Formula, Symmetry, Functional, Result, measured
monoclinic TiSi2O6, C2, HSE06, computed direct gap E_g^dir 6.19 eV; calculated density 2.48 g/cc; energy relative to competing phases 36 meV per atom, -
trigonal Ca15PoS14, P-3m1, HSE06, computed direct gap E_g^dir 2.07 eV; computed band gap with SOC 0.21 eV, -
monoclinic In2Al2SbAs3, C2, HSE06, computed direct gap E_g^dir 1.27 eV; computed band gap with SOC 1.15 eV, -
monoclinic LiGeSe2, C2/m, HSE06, computed direct gap E_g^dir 1.90 eV; computed band gap with SOC 1.89 eV, LiGeSe2 (P-1): band gap 2.08 eV (UV-visible-NIR diffuse reflectance)